Sn₃S₄Se₂, free-standing 2D crystal, uniaxial ΔL/L0 = -0.75% along the in-plane direction orthogonal to a shortest lattice vector by DFT (PBEsol) -> lattice parameter along the a axis 3.705 angstrom, unit cell dimension b 19.02 angstrom, avg. NN distance rNN 2.586 angstrom, distance between the outermost atomic planes 3.275 angstrom, shortest Sn–neighbor distance in the first coordination shell 2.549 angstrom, longest Sn–neighbour distance in the first coordination sphere 2.683 angstrom
Rb₃Au₃Sb₂ [R-3m], [0001] axis strained uniaxially by -2.25% by DFT (PBE) -> lattice parameter along the a axis 6.727 angstrom, unit-cell parameter c 21.49 angstrom, crystal density 6.452 g/cc, avg. NN distance rNN 3.058 angstrom, shortest Sb–neighbor distance in the first coordination shell 2.676 angstrom, longest Sb–neighbour distance in the first coordination sphere 2.676 angstrom [observed: unstrained Rb3Au3Sb2 (R-3m): a = 6.443, c = 21.69 Å (diffraction)]